When TiPt2PdSi4 in Pm, monoclinic (biaxial ε_∥ = -4.5%, (001) plane) is calculated with PET-OMat-S (machine-learned potential), the strain energy is 43.05 meV per atom and the average in-plane stress (tensile positive) is -10.45 GPa.

When W2MoS9 in P-3m1 is calculated with PET-MAD-S 1.6 (machine-learned potential), the V/N is 25 Å3/atom.

When W2NbCrN4 in P3m1, trigonal is calculated with DFT (r2SCAN), the length of lattice vector a is 2.840 Å, the c-axis lattice parameter is 22.45 Å, the theoretical density is 12.04 g/cm^3, the ⟨d_NN⟩ is 2.130 Å, the shortest bond length from W to its first coordination sphere is 2.116 Å and the distance from W to its farthest first-shell neighbor is 2.263 Å.

When InGaSeTe in P3m1, trigonal is calculated with rev-vdW-DF2, the formation energy is -0.4 eV atom⁻¹.

We ran DFT (LDA) on a freestanding sheet of Ga4TeSeS2 (+1% equibiaxial in-plane strain) and found that its average electron effective mass is 0.18 m_0.

When Ni2AsBr in P3m1, trigonal (P = 4 GPa) is calculated with DFT (LDA), the D(E_F) is 1.296 states/eV per atom, the avg. Fermi velocity v_F is 1.792 10⁵ m/s, the spin polarization near the Fermi level is -12.49 % and the maximum spin magnetic moment on a single atom is 0.436 μB.

When ordered Ge0.75Si0.25O2 in C2, monoclinic is calculated with GW (G₀W₀@PBE), the calculated E_g^dir is 6.734 eV.

We ran DFT (PBE) on LiCl in P63mc (remark: without LO-TO splitting) and found that its highest-frequency Γ mode without LO–TO splitting is 363 cm-1. Experimentally, LiCl (Fm-3m) has a highest zone-centre phonon of 201 cm⁻¹ (film, far-infrared transmission).

We ran DFT (PBE) on RbZn2AsSe in I-4m2, tetragonal (remark: without LO-TO splitting) and found that its highest-frequency Γ mode without LO–TO splitting is 207 cm-1.

We ran PET-OMat-S (machine-learned potential) on KNaLi2Se2 in P4mm, tetragonal (biaxial ε_∥ = -2%, (001) plane) and found that its V/N is 23 Å3/atom.

We ran DFT (PBEsol) on TiW3C2N2 in P3m1, trigonal (+0.8% uniaxial deformation along [1-100]) and found that its density of states within about 0.2 eV of the Fermi energy is 0.364 states/eV per atom, its strain energy is 0.945 meV per atom and its axial stress under uniaxial loading (tensile positive) is 4.309 GPa.

When Cs2FCl in R-3m, rhombohedral is calculated with DFT (r2SCAN), the V/N is 34 Å3/atom.

We ran AM05 on HfZr2NbO8 in R-3m, rhombohedral (P = 7.5 GPa) and found that its calculated VBM–CBM gap is 0.0 eV.

When Nd2O2Se in P-3m1, trigonal (biaxial ε_∥ = +1%, (0001) plane) is calculated with DFT (r2SCAN), the total magnetic moment per atom is 1.2 μB/atom.

When open-framework Si (Si24) in Cmcm is calculated with GFN1-xTB (tight binding), the Hill shear modulus is 33.36 GPa, the Hill-averaged Young's modulus is 86.64 GPa, the energy relative to the diamond cubic phase is 126.3 meV per atom, the ν_VRH is 0.299 and the Vickers hardness (empirical model) is 5.037 GPa. As measured, Si (Fd-3m) has a shear modulus of 68.9 GPa. As measured, Si (cubic, Fd-3m) has a Poisson's ratio of 0.28. As measured, Si (diamond, Fd-3m) has a Knoop hardness of 11.28 GPa (300 K). As measured, Si (phase not stated) has a Young's modulus of 160 GPa (membrane material).

When MgCdSn2O4 in P3m1, trigonal (constrained to the MgCdZn2O4 lattice) is calculated with DFT (PBEsol), the density of states within about 0.2 eV of the Fermi energy is 0.140 states/eV per atom.

When KCa4AsO3 in P-6m2, hexagonal is calculated with MACE-MPA-0 (machine-learned potential), the formation energy is -2.0 eV atom⁻¹.

When Na3LiFe4O8 in P1, triclinic is calculated with DFT (PBEsol), the maximum spin magnetic moment on a single atom is 3.507 μB.

When Sr4RhMnO8 in P4/mmm, tetragonal is calculated with PBE+U, the length of lattice vector a is 3.899 Å and the c-axis lattice parameter is 12.66 Å.

We ran PW91 on ordered W0.5Mo0.5N in P-3m1, trigonal (remark: doubtful: it includes the strain energy of another functional's geometry) and found that its formation energy is -0.3 eV atom⁻¹.

We ran DFT (r2SCAN) on SnZrTi2O8 in P-4m2, tetragonal (remark: doubtful: it includes the strain energy of another functional's geometry) and found that its formation energy is -3.0 eV atom⁻¹.

We ran DFT (PBE) on NiSi2 in Fm-3m, cubic and found that its V/N is 14 Å3/atom. Measurements on it find a volume of 13.17 Å³/atom (diffraction).

We ran DFT (PBE) on Zn4SSe2Te in Pm and found that its calculated VBM–CBM gap is 0.6 eV.

We ran DFT (PBE) on Ta2O5 in Cmmm (remark: doubtful: it includes the strain energy of another functional's geometry) and found that its energy difference ΔE with respect to the Pmm2 phase is -44.50 meV per atom.